DFT results

Experimentally, bulk ZnAs (Pbca) has a band gap of 0.9 eV (diffuse reflectance). According to DFT-PBE, the orthorhombic ZnAs (001) surface (11.5 Å thick layer) has a theoretical bandgap energy of 0.59 eV.
At the DFT (r2SCAN) level, tetragonal Pb₃Sn₂SeTe₄ in I4mm, tetragonal shows a theoretical bandgap energy of 0.20 eV.
According to DFT (r2SCAN), the (10-10) surface of Mg2CdZn3O6 in P31m (9.9 Å film) has a theoretical bandgap energy of 2.05 eV.
Measurements on bulk Sb2S3 (Pnma) find a band gap of 1.63 eV (300 K, direct). At the PBE+D3(BJ) level, a 2D slab of rhombohedral Sb₂S₃ in R-3m, rhombohedral (2 layers thick) shows a theoretical bandgap energy of 0.48 eV.